Calculated properties

## Tl2Re3Se6 [C2/c]
HSE06 results
calculated band gap: 1.54 eV

## rhombohedral PaSc$_{3}$Ru$_{3}$ intermetallic [R3m], (01$\bar{1}$2) slab
r²SCAN results
surface energy: 1.57 J/m²

## trigonal cadmium rhenium oxide CdRe$_{2}$O$_{8}$ [P$\bar{3}$m1]
r²SCAN results
elongation of the equilibrium shape: 1
flatness of the equilibrium shape: 2.48
share of the equilibrium shape on its main form of face: 47 %
mean surface energy of the equilibrium shape: 0.17 J/m²
formation energy of a 5 nm particle: -1.683 eV per atom
share of the equilibrium shape on {0001}: 47 %

## orthorhombic MnNdO$_{3}$, (001) slab
r²SCAN results
surface energy: 1.25 J/m²

## tetragonal As$_{4}$CdIn$_{2}$Si [I$\bar{4}$2m]
r2SCAN+rVV10 results
elongation of the equilibrium shape: 1
flatness of the equilibrium shape: 1.03
share of the equilibrium shape on its main form of face: 63 %
mean surface energy of the equilibrium shape: 0.74 J/m²
formation energy of a 5 nm particle: -0.114 eV per atom
sphericity of the equilibrium shape: 0.92

## ZrNi3As2 [C2/m]
r2SCAN+rVV10 results
formation energy: -0.64 eV per atom

## alpha-CN$_{2}$Sr
r²SCAN results
calculated band gap: 4.01 eV

## rhombohedral F$_{48}$NbSe$_{7}$ [R$\bar{3}$], (0001) slab
r²SCAN results
surface energy: 0.04 J/m²

## orthorhombic ScReAl intermetallic [Cmcm], (112) slab
r²SCAN results
surface energy: 2.02 J/m²

## orthorhombic Cu$_{2}$GeTe$_{3}$ [Imm2], (010) slab
LDA results
surface energy: 0.48 J/m²

## monoclinic Al$_{2}$S$_{2}$Se$_{2}$Zn [C2], (100) slab
r²SCAN results
ionization potential: 6.24 eV

## tetragonal lithium rhodium carbide Li$_{2}$Rh$_{2}$C [P4/mmm]
r2SCAN+rVV10 results
density: 6.11 g/cm³
energy above competing phases: -28 meV/atom
cohesive energy: 4.67 eV/atom
states at Fermi level: 0.39 per eV per atom

## alpha-quartz GeO$_{2}$ [P3$_{1}$21]
r²SCAN results
electronic permittivity by r2SCAN: 2.95
observed: GeO2 (P42/mnm): electronic permittivity = 4.1 (in the basal plane)

## orthorhombic Hf$_{2}$Cu$_{2}$Ga$_{3}$ intermetallic [Cmcm]
r²SCAN results
formation energy: -0.41 eV per atom

## tetragonal Cd$_{5}$OS$_{4}$ [I$\bar{4}$]
HSE06 results
calculated band gap: 1.74 eV

## Mg32C15Sb [Im-3m]
HSE06 results
calculated band gap: 0.00 eV

## tetragonal yttrium nickel rhodium boride YNiRh$_{2}$B [P4/mmm], (211) slab, NSP calculation
r²SCAN results
surface energy: 2.35 J/m²

## triclinic samarium gold oxide Sm$_{3}$AuO$_{6}$ [P$\bar{1}$]
r²SCAN results
formation energy: -2.92 eV per atom

## orthorhombic Ba$_{2}$I$_{2}$O [Ibam]
HSE06 results
volume: 36.7 Å³ per atom

## Mg2GeO4 [Fd-3m], interstitial Co
the study of a defect (r2SCAN, against HSE06's band edges) results
defect's formation energy in mid-gap, under the growth that favours it: 4.24 eV
interstitial's formation energy in mid-gap, from its element: 4.24 eV

## tetragonal neodymium zirconium antimonide NdZrSb [I4/mmm]
r2SCAN+rVV10 results
remark: 4f levels left out
calculated band gap: 0.00 eV

## rhombohedral B$_{2}$CdO$_{6}$Ti [R$\bar{3}$]
r²SCAN results
shear modulus: 69 GPa
Young's modulus: 181 GPa

## Al2BiSb [I-42d]
r²SCAN results
density: 5.19 g/cm³
energy above competing phases: 3 meV/atom
cohesive energy: 3.14 eV/atom

## hexagonal tantalum beryllium boride TaBeB [P$\bar{6}$m2]
r²SCAN results
volume: 9.9 Å³ per atom